DFT results

* AgCu₂Al₃O₆ [C2/m], biaxial ε_∥ = -0.5%, (001) plane: PET-OMAD-S (machine-learned potential) volume per atom 10.2 Å3/atom
* HfNbO₄ [P-4m2], uniaxial strain ε = +2% along [001]: DFT (PBEsol) volume per atom 10.7 Å3/atom
* cubic InP [F-43m]: PBEsol+D3(BJ) volume per atom 24.7 Å3/atom; vs expt.: volume 25.27 Å³/atom (diffraction)
* InAsAl₂N₄ [P-42m]: DFT (PBEsol) volume per atom 12.7 Å3/atom
* In6SbAs2P3 [P31m], -2% biaxial strain in the (0001) plane: GFN1-xTB (tight binding) volume per atom 27.4 Å3/atom
* IrPt₃Si₄ [Pm]: PET-OMat-S (machine-learned potential) volume per atom 15.1 Å3/atom
* Al4TeSeS2 [P3m1], +0.75% uniaxial strain along [1-100]: PBE+D3(BJ) volume per atom 24.3 Å3/atom
* MgCo₃O₄ [Pmm2], 10 GPa: SevenNet-0 (machine-learned potential) (remark: doubtful: it relaxed to a cell whose proportions differ from the given one's by over 8%) volume per atom 11.4 Å3/atom
* WMo₃SeTe₇ [Pm], biaxial ε_∥ = +2.4%, (001) plane: rev-vdW-DF2 volume per atom 25.5 Å3/atom
* La5Sb3 [P63/mcm]: DFT (PBE) volume per atom 33.0 Å3/atom
* AlGe₂TaO₆ [P4/mmm]: DFT (PBEsol) volume per atom 11.4 Å3/atom
* SiGe₃ [C2/m]: PET-OMat-S (machine-learned potential) volume per atom 22.9 Å3/atom
* hexagonal InN, biaxial ε_∥ = +0.75%, (10-10) plane: DFT (PBEsol) volume per atom 15.6 Å3/atom; vs expt.: unstrained InN (P63mc): volume 15.39 Å³/atom (diffraction)
* BaSrHf₂O₆ [P4/mmm]: PET-OMAD-S (machine-learned potential) volume per atom 14.0 Å3/atom
* KCo2Zn9 [P6/mmm], at 9 GPa: AM05 volume per atom 13.4 Å3/atom
* awaruite (FeNi₃): EAM (force field) volume per atom 11.1 Å3/atom; vs expt.: volume 11.14 Å³/atom (diffraction)
* In₂ScBN₄ [Cm]: DFT-LDA volume per atom 12.2 Å3/atom
* C [R-3]: PBE+D3 volume per atom 5.6 Å3/atom; vs expt.: C (Fd-3m): volume 5.67 Å³/atom (diffraction)
* wurtzite BeTe [P6₃mc], uniaxial strain ε = +1.5% along [11-20]: PBE+SOC volume per atom 22.6 Å3/atom
* CSiO₄ [P-6m2]: DFT (r2SCAN) volume per atom 13.3 Å3/atom
* Li₂CdGeSe₄ [I-42m]: DFT (PBE) volume per atom 25.2 Å3/atom
* MoTaN2 [P63/mmc]: MACE-MPA-0 (machine-learned potential) volume per atom 10.4 Å3/atom
* Mg₂Zn₃O₅ [R3m]: DFT (PBE) volume per atom 12.3 Å3/atom
* TaNbRu₆ [P4/mmm], biaxial ε_∥ = -1.5%, (100) plane: PET-OMat-S (machine-learned potential) volume per atom 14.6 Å3/atom